CeRh4B4 (space group P42/nmc) | DFT (r2SCAN) | average volume per atom: 11.8 A^3/atom
Na3InCr2Se6 (space group C2/m) | DFT (r2SCAN) | average volume per atom: 21.9 A^3/atom
CePdZn (space group P-62m) | DFT (r2SCAN) | average volume per atom: 21.0 A^3/atom
C6H16Cl4N2Pb (space group P21/c) | r2SCAN+rVV10 | average volume per atom: 11.7 A^3/atom [experiment: volume 12.00 Å³/atom (173 K, diffraction)]
VMn2Co3 (space group Cmmm) | DFT (r2SCAN) | average volume per atom: 11.9 A^3/atom
Gd(TeO3)Br (space group Pnma) | DFT (r2SCAN) | average volume per atom: 21.0 A^3/atom
Pd2S3 (space group Pmmn) | r2SCAN+rVV10 | average volume per atom: 21.2 A^3/atom
CsYZnCl6 (space group P312) | r2SCAN+rVV10 | average volume per atom: 32.5 A^3/atom
ScIrZn2 (space group Pmmn) | DFT (r2SCAN) | average volume per atom: 15.2 A^3/atom
KTl3U2S6 (space group C2/m) | r2SCAN+rVV10 | average volume per atom: 27.7 A^3/atom
Sc3CoIr2 (space group P-3m1) | DFT (r2SCAN) | average volume per atom: 16.3 A^3/atom
Cu3Au3Ga (space group P63/m) | DFT (r2SCAN) | average volume per atom: 14.7 A^3/atom
Na6P4O10·4H2O (space group P-1) | DFT (r2SCAN) | average volume per atom: 11.2 A^3/atom
Zn4InSn (space group F-43m) | DFT (r2SCAN) | average volume per atom: 18.4 A^3/atom
C4H14MoN2S4 (space group P-1) | r2SCAN+rVV10 | average volume per atom: 11.6 A^3/atom [experiment: volume 11.95 Å³/atom (293 K, diffraction)]
Tb2Ni5C3 (space group P4/mbm) | DFT (r2SCAN) | average volume per atom: 12.7 A^3/atom
HfCr6Ga6 (space group Imm2) | DFT (r2SCAN) | average volume per atom: 15.5 A^3/atom
Sc2RhCuAl4 (space group Amm2) | DFT (r2SCAN) | average volume per atom: 16.6 A^3/atom
ordered Cd0.8Zn0.2F2 (space group R-3m) | DFT (r2SCAN) | average volume per atom: 12.5 A^3/atom
Pb3Se2S (space group Immm) | r2SCAN+rVV10 | average volume per atom: 28.0 A^3/atom
Fr2PoO3 (space group P-3) | r2SCAN+rVV10 | average volume per atom: 27.5 A^3/atom
Y2Pt4AuSi3 (space group P-4m2) | DFT (r2SCAN) | average volume per atom: 17.9 A^3/atom
HfZrTiNi2Pd2As4 (space group Pm) | DFT (r2SCAN) | average volume per atom: 16.4 A^3/atom
RhAs4 (space group P21/c) | DFT (r2SCAN) | average volume per atom: 19.1 A^3/atom